## La₂O₂Se (P3̄m1), -2% equibiaxial strain in (0001)
PET-OMat-S (machine-learned potential) results
remark: without LO-TO splitting
highest zone-center phonon: 373 cm⁻¹

## Fe3In2 (R-3m)
DFT-PBE results
remark: doubtful: it includes the strain energy of another functional's geometry
formation energy: 0.13 eV per atom

## GaAlAsSb (R3m)
PET-OMAD-S (machine-learned potential) results
formation energy: -0.19 eV per atom

## AlN (P6̄m2)
rev-vdW-DF2 results
remark: without LO-TO splitting
highest zone-center phonon: 847 cm⁻¹
expt.: AlN (F-43m): highest zone-centre phonon = 646 cm⁻¹ (film, infrared spectroscopic ellipsometry)

## NiCo₅Nb₂Ti₂ (P4/mmm)
DFT-PBE results
volume: 13.2 Å³ per atom

## NbZrBa₂O₆ (Fm3̄m)
SCAN results
density of states within about 0.2 eV of the Fermi level: 0.228 states/eV per atom

## BiTaO4 (I41/a)
DFT (LDA) results
remark: doubtful: it includes the strain energy of another functional's geometry
formation energy: -2.51 eV per atom

## BP (Fmm2)
r2SCAN+rVV10 results
volume: 16.7 Å³ per atom
expt.: BP (F-43m): volume = 11.77 Å³/atom (diffraction)

## AlPtMnTa (F4̄3m)
DFT-PBE results
density of states within about 0.2 eV of the Fermi level: 0.731 states/eV per atom
mean Fermi velocity: 2.547 10⁵ m/s
spin polarisation near the Fermi level: 43.58 %
largest spin moment on one atom: 0.679 μB

## trigonal Se
DFT-r2SCAN results
remark: doubtful: it relaxed to a cell whose proportions differ from the given one's by over 8%
calculated band gap: 1.30 eV
expt.: band gap = 1.79 eV

## ordered Ga₀.₅Al₀.₅Sb (P3m1)
PBE+D3(BJ) results
calculated band gap: 0.25 eV

## ZrPI, 2D slab, biaxially strained in plane by +2%
DFT-PBEsol results
hole mass (harmonic mean over directions): 0.355 m_e
energy relative to the unstrained cell: 6.783 meV/atom
mean in-plane stress, positive in tension: 1.254 N/m

## TiHfC (R3m), +1.5% equibiaxial strain in (101̄0)
DFT-PBE results
calculated band gap: 0.00 eV

## Rb₂O (R3̄m), at the lattice parameters of Cs₂O
PBE0 results
calculated band gap: 1.46 eV

## Si₃C₅ (P4̄3m), -0.75% equibiaxial strain in (001)
GFN1-xTB (tight binding) results
lowest optical phonon at the zone centre (negative if imaginary): 354.4 cm⁻¹

## ordered Ge₀.₈Sn₀.₂Se (R3̄m)
MACE-MPA-0 (machine-learned potential) results
remark: without LO-TO splitting
highest zone-center phonon: 184 cm⁻¹

## ordered Mg₂Sn₀.₅Si₀.₅O₄ (F4̄3m)
SevenNet-0 (machine-learned potential) results
remark: without LO-TO splitting
highest zone-center phonon: 746 cm⁻¹

## AlAsO₄ (I4̄), (001) biaxial strain, ε_∥ = +1.6%, ε_⊥ = 0
HSE06@PBE results
calculated smallest direct gap: 6.304 eV

## WCrN₂ (Pmm2)
DFT-PBEsol results
lattice constant a: 2.740 Å
lattice constant b: 2.774 Å
lattice constant c: 4.767 Å
density: 12.09 g/cm³
mean distance to the nearest neighbour: 2.090 Å
shortest distance from N to its first shell of neighbours: 2.076 Å

## WMoN2 (P3m1)
DFT-r2SCAN results
density of states within about 0.4 eV of the Fermi level: 0.384 states/eV per atom

## BiLi₆As (P4/mmm)
DFT-PBE results
volume: 16.7 Å³ per atom

## ordered Al₀.₅In₀.₅N (R3̄m)
PET-OMat-S (machine-learned potential) results
formation energy: -0.37 eV per atom

## FePdB2 (Amm2), -1.2% biaxial strain in the (001) plane
DFT-PBE results
density of states within about 0.2 eV of the Fermi level: 0.388 states/eV per atom
mean Fermi velocity: 3.764 10⁵ m/s
spin polarisation near the Fermi level: -13.19 %
largest spin moment on one atom: 1.531 μB
energy relative to the unstrained cell: 2.205 meV/atom
mean in-plane stress, positive in tension: -3.007 GPa

## AlB₂N₂P (Cm), -1% equibiaxial strain in (001)
r2SCAN+D3(BJ) results
volume: 11.1 Å³ per atom